Crystal	Space group	System	Theory	Remark	Result	experiment
1T-chromium diselenide	-	-	r2SCAN+rVV10	-	average volume per atom 20.3 Å3/atom	-
CsRbPb2STe2	Cm	+5.4% shear strain between [001] and [010]	PBEsol	-	strain energy 1.958 meV atom⁻¹; τ 0.231 GPa	-
Mg2TaN3	C2/c	-	PET-MAD-S 1.6+D3(BJ) (machine-learned potential)	without LO-TO splitting	highest Γ-point phonon frequency 771 cm-1	-
MnFeAl4	P4/mmm	-	PBEsol+SOC	-	total magnetic moment per atom 0.16 μB per atom	-
BaHgSbH	P4/nmm	on the lattice of BaHgAsH	PBEsol	-	lowest optical phonon frequency at Γ (imaginary shown as negative) 41.31 cm-1	-
Cd3Mg2SeTe4	I-4m2	at 4 GPa	AM05	-	average volume per atom 30.1 Å3/atom	-
alpha-PbO2-type germanium dioxide	-	-	r2SCAN+D3(BJ)	-	ε(0) 12.8	GeO2 (P42/mnm): static permittivity = 14.5 (single crystal, in the basal plane, infrared reflectance)
Zn3Ta2O8	Cmce	-	HSE06	-	ΔHf -2.19 eV/atom	-
CsRbLi2Se2	P4mm	-	r2SCAN	-	mass per unit volume 3.851 g cm⁻³; ⟨dNN⟩ 2.951 Å; a-axis length 4.636 Å; c-axis lattice parameter 7.831 Å; average of the 4 shortest interatomic distances from the Se site 2.676 Å	-
HgSbAs	P3m1	-	r2SCAN	-	average volume per atom 27.2 Å3/atom	-
Cu2AlBSe4	I-4	-3% uniaxial strain along [001]	GW (G0W0 from r2SCAN)	-	theoretical bandgap 2.16 eV	-
TiRh7	Fm-3m	-	LDA	-	average volume per atom 13.3 Å3/atom	-
Au2CuPd2Sn	R3m	on the lattice of Au2CuIn2Sn	SOGGA	doubtful: a control may not isolate what it is meant to, or may not be quite as described	density of states N(E) averaged over approximately EF ± 0.2 eV 0.458 states/eV per atom	-
nitrogen	Cmcm	-1.5% uniaxial strain along [010]	vdW-DF-cx	-	average volume per atom 17.9 Å3/atom	-
Zr6ScGa2N3	C2/m	-	r2SCAN+D3(BJ)-ATM	-	theoretical bandgap 0.00 eV	-
W4CuAl5	P4/mmm	-	PET-OMat-S (machine-learned potential)	-	bulk modulus 152 GPa	-
MgPb2SnTe3S	Pm	-	HSE06	-	ΔHf -0.56 eV/atom	-
LuGaTe3	Cmc2_1	-	vdW-DF-cx	doubtful: it includes the strain energy of another functional's geometry	ΔHf -0.75 eV/atom	-
alpha-quartz silica	-	at 8 GPa	Vashishta (force field)	-	average volume per atom 10.7 Å3/atom	SiO2 (P3121) at ambient pressure: volume = 12.58 Å³/atom (diffraction)
ZrAuCd4	P6/mmm	-	r2SCAN	without LO-TO splitting	highest Γ-point phonon frequency 168 cm-1	-
ZrPtGe	F-43m	at 6 GPa	r2SCAN	-	a-axis length 6.099 Å; mass per unit volume 10.51 g cm⁻³; ⟨dNN⟩ 2.641 Å; d_min(Zr–first shell) 2.641 Å; d_max from Zr to its first coordination shell 2.641 Å; volumetric strain -3.450 %	-
Y3Al4Ge2	P-62m	-	r2SCAN	-	density of states N(E) averaged over approximately EF ± 0.2 eV 0.410 states/eV per atom	-
K2HgSiSe4	I-42m	-	r2SCAN	-	lowest optical phonon frequency at Γ (imaginary shown as negative) 33.96 cm-1	-
AlB2N3	Imm2	-1% biaxial strain in the (010) plane	PET-MAD-S 1.6+D3(BJ) (machine-learned potential)	-	average volume per atom 7.1 Å3/atom	-
RuCu7	P4/mmm	-	PBEsol	-	elastic stiffness constant C33 211.0 GPa; elastic stiffness constant C44 96.18 GPa; isotropic Poisson ratio (VRH) 0.369; longitudinal wave speed cL in a polycrystal 5.120 km s⁻¹; isotropic aggregate VS 2.335 km s⁻¹; ΘD (elastic) 345.5 K	-
Al2BP2As	P3m1	-1.5% biaxial strain in the (10-10) plane, other dimensions held	GW (G0W0 from r2SCAN)	-	theoretical Eg^dir 2.276 eV	-
RbLi2OCl	P4/mmm	-	PBEsol	-	theoretical bandgap 2.08 eV	-
Hg3SSe2	P31m	-	Stillinger-Weber (force field)	-	average volume per atom 27.1 Å3/atom	-
TiNb2Si2C5	P3m1	-	MS-PBEl	-	density of states N(E) averaged over approximately EF ± 0.2 eV 0.366 states/eV per atom	-
HfTi2VN4	P3m1	-	LDA	-	ΔHf -1.88 eV/atom	-
Cd2Hg4Se5S	Cm	-	r2SCAN+D4	-	E_mix (ref. CdHg2S3 and CdHg2Se3, both Cmc21) -0.815 meV atom⁻¹	-
hexagonal cadmium sulfide	-	+3% uniaxial strain along [0001]	PET-OMAD-S (machine-learned potential)	-	average volume per atom 25.0 Å3/atom	unstrained CdS (P63mc): volume = 25.12 Å³/atom (diffraction)